Simulation summary

GeSi13 [R3m, #160], under uniaxial strain of -2% in the [1-100] direction / GGA-PBE / average volume per atom: 20.4 Å3/atom
SnMgSiGeN4 [Cm, #8] / r²SCAN / average volume per atom: 12.6 Å3/atom
TiPtNi2Si4 [Pm, #6], under uniaxial strain of -0.75% in the [001] direction / GGA-PBEsol / average volume per atom: 13.4 Å3/atom
Fe3Ni2 [P4/mmm, #123], (001)-plane biaxial strain: +1.2% / PET-OMat-S (machine-learned potential) / average volume per atom: 11.4 Å3/atom
Ga4PAs2Sb [R3m, #160] / SevenNet-l3i5 (machine-learned potential) / average volume per atom: 24.3 Å3/atom
Zn2InMn3O8 [R-3m, #166] / PBE+U / average volume per atom: 11.7 Å3/atom
ZnSnO2 [I4mm, #107] / r²SCAN / average volume per atom: 15.9 Å3/atom
TiWCN [R3m, #160], pressurized to 6 GPa / MS2 / average volume per atom: 9.8 Å3/atom
InGaPAs [Pmm2, #25] / PET-OMat-S (machine-learned potential) / average volume per atom: 25.1 Å3/atom
NaYbTe2 [R-3m, #166] / GGA-PBEsol / average volume per atom: 29.8 Å3/atom
CoNi3B2 [Fmm2, #42], under uniaxial strain of -1% in the [001] direction / GGA-PBEsol / average volume per atom: 8.4 Å3/atom
HfPtSi [F-43m, #216] / PET-OMAD-S+D3(BJ) (machine-learned potential) / average volume per atom: 17.9 Å3/atom; vs experiment: HfPtSi (Pnma): volume 15.91 Å³/atom (diffraction)
LuNi2B2C [I4/mmm, #139], (110)-plane biaxial strain: +3.6% / GGA-PBEsol / average volume per atom: 10.8 Å3/atom
delta3-MoN, (0001)-plane biaxial strain: -1% / DFT-LDA / average volume per atom: 9.6 Å3/atom; vs experiment: unstrained MoN (P63mc): volume 10.01 Å³/atom (diffraction)
TiTaSi4 [F222] / SevenNet-l3i5 (machine-learned potential) / average volume per atom: 14.5 Å3/atom
ScGaO3 [C2/m, #12] / GGA-PBEsol / average volume per atom: 11.8 Å3/atom
Ni4FeRu3 [R-3m, #166] / GGA-PBE / average volume per atom: 12.3 Å3/atom
VTi3Si2Ge2 [Pm, #6], (010)-plane biaxial strain: -1.2% / r²SCAN / average volume per atom: 14.7 Å3/atom
As [Pm-3m, #221] / LAK / average volume per atom: 20.5 Å3/atom; vs experiment: As (R-3m): volume 21.52 Å³/atom (299 K, diffraction)
CdGeSb2Te5 [P3m1, #156] / rev-vdW-DF2 / average volume per atom: 30.4 Å3/atom
Ta2IrAl [Pmmm, #47] / GGA-PBE / average volume per atom: 16.4 Å3/atom
ZrNbN2 [I4_1/amd, #141], (001)-plane biaxial strain: +1% / PET-OMAD-S (machine-learned potential) / average volume per atom: 11.3 Å3/atom
CoNi3Si8 [Cmmm, #65] / GGA-PBE / average volume per atom: 13.2 Å3/atom
HfZrO4 [P-4m2, #115] / PET-MAD-S 1.6 (machine-learned potential) / average volume per atom: 11.2 Å3/atom
AgMg2GaSe4 [Pmn2_1, #31] / r2SCAN+D4 / average volume per atom: 25.3 Å3/atom
TaSb2VO10 [Amm2], +2.25% biaxial strain in the (010) plane / GGA-PBEsol / average volume per atom: 16.5 Å3/atom
WPt [Pmma] / CHGNet 0.3.0 (machine-learned potential) / average volume per atom: 15.6 Å3/atom
VNbC2 [P4/mmm] / PET-MAD-S 1.6 (machine-learned potential) / average volume per atom: 10.3 Å3/atom
alpha-quartz SiO2 [P3221] / rSCAN / average volume per atom: 12.6 Å3/atom; vs experiment: volume 13.03 Å³/atom (diffraction)
TiSiC2 [P3m1, #156] / r²SCAN / average volume per atom: 11.7 Å3/atom
Na3SbSeS3 [R3m, #160], (0001)-plane biaxial strain: -2.25% / MACE-MPA-0 (machine-learned potential) / average volume per atom: 24.7 Å3/atom
Al3P2As [C222, #21] / GGA-PBEsol / average volume per atom: 21.2 Å3/atom